First-principles data

quartz-type germania, (0001) facet, 9.5 Å thin film; rigid-ion Morse (force field); surface energy: 1.22 J/m²
ZrTiTe4 (No. 10), vanadium on the Ti site, 1 in every 4 substituted; PBE+D3(BJ); substitution energy: 1.33 eV
gold, film with its surfaces parallel to the (311) planes, slab thickness of about 9 Å; rev-vdW-DF2; work function: 5.37 eV
MnBi2Te4, sheet; DFT (PBE); lattice constant a: 4.333 Å; height between the outermost atoms: 10.87 Å
PZT 50/50 (No. 38); MACE-MPA-0+D3(BJ) (machine-learned potential); volume: 13.9 Å³ per atom
TiW7 (No. 65); DFT (PBEsol); volume: 15.7 Å³ per atom
zinc-blende CdS (F-43m); revPBE+D3(BJ); volume: 25.0 Å³ per atom [measured: volume = 24.81 Å³/atom (diffraction)]
TiHfCN (No. 119), Bi on the Ti site (Bi(Ti)), 1 in every 8 substituted; r²SCAN+rVV10; density of states within about 0.4 eV of the Fermi level: 0.259 states/eV per atom
ZrTiSe4 (No. 10); rev-vdW-DF2; density of states within about 0.4 eV of the Fermi level: 0.252 states/eV per atom
zinc-blende GaAs (F-43m), (110) surface, 16.0 Å film; SCAN (remark: doubtful: it includes the strain energy of another functional's geometry); surface energy: 0.72 J/m² [measured: surface energy = 0.87 J/m² ((110) face, fracture energy, fracture experiments)]
NaLaHf2O6 (No. 121); DFT (PBE); mean electron mass: 1.53 electron masses
LaIn3 (No. 221), (111) facet, 8.3 Å thin film; DFT (PBE); surface energy: 0.72 J/m²
CsKBi2O6 (Fm-3m); MACE-MPA-0 (machine-learned potential); energy of formation: -1.18 eV per atom
HfZr3S8 (No. 1); DFT (PBE); calculated widest gap near the Fermi level: 0.911 eV; calculated gap between filled and empty levels: 0.911 eV
SnCd2Te3 (I4/mmm), (100) surface, 8.8 Å film; DFT-LDA; electron affinity: 4.95 eV
Hf2ZrS3Se3, sheet; DFT-LDA; calculated widest gap near the Fermi level: 0.575 eV; calculated gap between filled and empty levels: 0.575 eV
zinc-blende mercury selenide (No. 216), (110) facet, 8.7 Å thin film; DFT (PBEsol); electron affinity: 4.75 eV
PtNi3Al4 (P4/mmm), (110) surface, 8.2 Å film; DFT (PBEsol); mean distance to the nearest neighbour: 2.453 Å; distance between the film's outermost nuclei: 6.425 Å; shortest distance between two atoms: 2.364 Å
Hf2TiMoC4 (No. 12); DFT (PBEsol); energy of formation: -0.75 eV per atom
chromium nitride (No. 187), (11-20) facet, 5.4 Å thin film; SevenNet-0 (machine-learned potential); surface energy: 1.63 J/m²
PtTe (No. 166), atomically thin sheet, 3-layer-thick film; PBE+SOC; work function: 4.48 eV
WMoN2 (No. 156), Ta on the Mo site (Ta(Mo)) (site 1 of 2), Ta doping level: 12.5%; DFT (PBEsol); density of states within about 0.4 eV of the Fermi level: 0.365 states/eV per atom
Ti3Ag (No. 194); PET-OMAD-S (machine-learned potential); volume: 16.5 Å³ per atom [measured: Ti3Ag (P4/mmm): volume = 17.31 Å³/atom (diffraction)]
TiTaC2 (No. 59), vanadium on the Ti site, 1 in every 8 substituted; DFT (PBEsol); substitution energy: 1.17 eV
Sb2Se2Te (No. 166); HSE03; calculated smallest direct gap: 0.315 eV
ZrSnS2Se2 (No. 8); r²SCAN+rVV10 (remark: doubtful: it includes the strain energy of another functional's geometry); energy of formation: -1.04 eV per atom
ScIn3AlN5 (No. 160), neutral O interstitial (O(i)), supercell size: 30 atoms; DFT (PBEsol); calculated widest gap near the Fermi level: 0.585 eV; calculated gap between filled and empty levels: 0.585 eV
In3Al2P2As3 (No. 8); r2SCAN meta-GGA; hole mass (harmonic mean over directions): 0.207 m_e
Ge2BiSb3Te8 (Pm), sheet, 1 layer; HSE06@PBE; calculated smallest direct gap: 0.902 eV
2H-TaS2 (P63/mmc), sheet, 1 layer; LDA (VWN); density of states within about 0.2 eV of the Fermi level: 0.753 states/eV per atom
WTa2 (No. 69), (010) facet, 11.5 Å thin film; DFT (PBEsol); mean distance to the nearest neighbour: 2.739 Å; distance between the film's outermost nuclei: 9.202 Å; shortest distance between two atoms: 2.715 Å
Sr3Zn6AsP2Sb3 (P31m); DFT (PBEsol); density: 5.457 g/cm³; mean distance to the nearest neighbour: 2.649 Å; lattice constant a: 7.427 Å; lattice constant c: 7.372 Å; mean distance from As to its 4 nearest neighbours: 2.610 Å; mean distance from P to its 4 nearest neighbours: 2.514 Å